Simulation summary

| compound | symmetry | case | theory | remark | result | expt. |
|---|---|---|---|---|---|---|
| ordered Al0.25In0.75Se | - | mercury replacing indium (site 2 of 3) in a sheet, site fraction 1/9 | r2SCAN | - | lattice constant a 5.727 Å; lattice constant b 8.002 Å; height between the outermost atoms 3.465 Å; mean distance from the doped site to its 4 nearest neighbours 2.773 Å; change in area per atom -0.324 % | - |
| normal spinel Mg2SnO4 | - | - | r2SCAN | - | theoretical band gap 2.68 eV | - |
| InGaAlAs3 | Cm | neutral In-on-Ga antisite, 36-atom cell | PBE | - | mean outward shift of the defect site's first shell of neighbours 0.125 Å; largest shift of a host atom 0.133 Å | - |
| AlCl3 | - | neutral aluminum on the chlorine site in a sheet, calculated in a cell of 32 atoms | HSE06@PBE | doubtful | electron affinity 2.98 eV | - |
| corundum-type In2O3 | - | - | LDA | - | volume 12.6 Å³/atom | volume = 12.61 Å³/atom (diffraction) |
| rocksalt ThN | Fm-3m, no. 225 | - | r2SCAN+rVV10 | - | density of states within about 0.2 eV of the Fermi level 0.467 states/eV per atom; mean Fermi velocity 7.414 10⁵ m/s | - |
| LiIO3 | P3, no. 143 | silicon replacing iodine, site fraction 1/6 | PBEsol | - | theoretical widest gap near the Fermi level 2.994 eV; theoretical gap between filled and empty levels 0.000 eV | undoped LiIO3 (P63): band gap = 4.0 eV (room-temperature experimental gap) |
| ordered Zr0.5Ti0.5Si (010) surface | Pmc21, no. 26 | 15.4 Å thick | PET-MAD-S 1.6 (machine-learned potential) | - | surface energy 2.38 J/m2 | - |
| Pd4Se | P-421c | (001) surface, 11.3 Å film | PBEsol | - | density of states within about 0.2 eV of the Fermi level 0.641 states/eV per atom | - |
| In8TeSSe6 | Cm, no. 8 | neutral interstitial tellurium, relative to the pure elements, supercell of 32 atoms | PBE+D3(BJ) | - | defect formation energy 1.30 eV | - |
| CuInSe2 | R3m | I substituting for Se (next to 1 Cu and 3 In), 12.5% I | PBE | - | density of states within about 0.4 eV of the Fermi level 0.274 states/eV per atom | - |
| Si7C | P-43m, no. 215 | - | PBE | - | lattice constant a 5.194 Å | - |
| BiSb3Te6 | Pm | sheet, 1 layer | PBE+D3(BJ) | - | cleavage energy 0.46 J/m2 | - |
| TiIrO4 | Cmmm, no. 65 | neutral interstitial hydrogen atom, relative to the pure elements, supercell of 24 atoms | r2SCAN+rVV10 | doubtful: it includes the strain energy of another functional's geometry | defect formation energy -0.51 eV | - |
| Ni2ZnCu (110) surface | Fm-3m, no. 225 | 8.0 Å thick | LDA | - | work function 5.10 eV | - |
| CaCl2-type SiO2 | - | neutral interstitial oxygen, biaxially strained by +0.8% in the (100) plane, cell of 24 atoms | PBEsol | - | largest shift of a host atom 0.803 Å | - |
| InSc2N3 | P3m1, no. 156 | - | LDA | - | lattice constant a 3.443 Å; lattice constant c 8.339 Å | - |
| YZnAsO (100) surface | P4/nmm, no. 129 | 5.9 Å thick | PBE | - | surface energy 0.94 J/m2 | - |
| Ca3PbF8 | Pm-3m, no. 221 | oxygen replacing fluorine, site fraction 1/16 | PBEsol+D3(BJ) | - | theoretical widest gap near the Fermi level 4.087 eV; theoretical gap between filled and empty levels 0.562 eV | - |
| ordered WS0.5Se1.5 | P2/m, no. 10 | - | PBE0@PBE | - | theoretical band gap 1.91 eV | - |
| ordered Hf0.875Zr0.125Si | C2, no. 5 | - | PBE | - | volume 17.2 Å³/atom | - |
| AgSbTeSe | I-4m2, no. 119 | - | r2SCAN | - | volume 25.9 Å³/atom | - |
| Ti3Ta3Ru4Cu2 | P-3m1, no. 164 | - | r2SCAN+D3(BJ) | - | density of states within about 0.4 eV of the Fermi level 0.500 states/eV per atom | - |
| Bi2O2Se (101) surface | I4/mmm, no. 139 | 7.5 Å thick | PBEsol | - | ionization energy 4.60 eV | Bi2O2Se (I4/mmm): ionisation energy = 5.1 eV (n-type, valence band level) |